Calculated properties

Crystal & Symmetry & System & Theory & Theoretical minimum vertical band gap [eV] & measured \\
\hline
orthorhombic As$_{2}$PbS$_{4}$ & Pnma & at 1.5 GPa & DFT-LDA & 0.807 & - \\
HAuO2 & Pmn21 & - & GW (G0W0 from PBE) & 3.584 & - \\
1T-HfSe2 & P-3m1 & +2.4% shear strain between [11-20] and [0001] & rev-vdW-DF2 & 1.469 & unstrained HfSe2 (1T, P-3m1): smallest direct gap 2.02 eV (reflectivity) \\
InAlO3 & R3 & - & HSE06@PBE & 4.103 & - \\
SeTeW & - & two-dimensional (2D) nanosheet, on the lattice of TiSeTe & HSE06 hybrid DFT & 1.155 & - \\
orthorhombic AlAs$_{3}$Ga$_{2}$ & Imm2 & +1.6% biaxial strain in the (001) plane, other dimensions held & DFT (PBE) & 0.598 & - \\
CuAlTe2 & P3m1 & - & PBE0 & 0.512 & CuAlTe2 (chalcopyrite, I-42d): band gap 2.06 eV (300 K) \\
orthorhombic B$_{2}$GaP$_{3}$ & Cmc2$_{1}$ & +2.4% biaxial strain in the (100) plane & HSE06@PBE & 1.452 & - \\
ordered PbSnI$_{3.5}$Br$_{0.5}$ & - & two-dimensional (2D) nanosheet, +2% biaxial strain in its plane & DFT-LDA & 2.297 & - \\
B1 lead monotelluride & - & +2% uniaxial strain along [001], other dimensions held & LDA+SOC & 0.228 & unstrained PbTe (rocksalt, Fm-3m): smallest direct gap 0.32 eV (300 K, direct) \\
ordered MoS$_{0.5}$Se$_{1.5}$ & - & two-dimensional (2D) nanosheet, +2% uniaxial strain in its plane, at right angles to a shortest lattice vector, other dimensions held & HSEsol & 2.019 & - \\
tetragonal ordered Ge$_{0.25}$Si$_{0.75}$O$_{2}$ & P$\bar{4}$ & - & r2SCAN meta-GGA & 5.923 & - \\
orthorhombic ordered W$_{0.25}$Mo$_{0.75}$Te$_{2}$ & Pmm2 & - & DFT (PBE) & 0.809 & - \\
orthorhombic Li$_{2}$O$_{6}$TiW & Pmm2 & - & HSE06 hybrid DFT & 3.203 & - \\
hexagonal ordered ScIn$_{0.5}$Ga$_{0.5}$O$_{3}$ & P$\bar{6}$m2 & - & DFT (PBE) & 2.490 & - \\
hexagonal indium(II) telluride (InTe) & P6$_{3}$/mmc & - & PBEsol0 & 1.470 & InTe (P63/mmc): band gap 2.1 eV (film, 1 layer, scanning tunnelling spectroscopy) \\
Sn3MgO4 & - & sheet, +0.75% biaxial strain in its plane & PBE+D3(BJ) & 2.697 & - \\
trigonal HSi$_{3}$ & P$\bar{3}$m1 & +2% biaxial strain in the (0001) plane & rev-vdW-DF2 & 1.054 & - \\
orthorhombic ordered Mg$_{0.25}$Zn$_{0.75}$O & Pmm2 & at 20 GPa & HSE06@PBE & 3.363 & Mg0.25Zn0.75O (alloy, P63mc): band gap 3.83 eV (film, optical absorption) \\
YCl3 & P63/m & at 1 GPa & rSCAN & 4.617 & - \\
tetragonal ordered BaTi$_{0.5}$Zr$_{0.5}$O$_{3}$ & P4/mmm & at 12 GPa & AM05 & 2.098 & - \\
orthorhombic Ca$_{3}$F$_{8}$Zn & Cmmm & - & PBE+U & 6.310 & - \\
K3CO3F & R-3c, No. 167 & -1% (10-10) biaxial strain & DFT (PBE) & 3.958 & - \\
GaBiO4 & P3121 & +3% biaxial strain in the (0001) plane & HSE06@PBE & 2.409 & - \\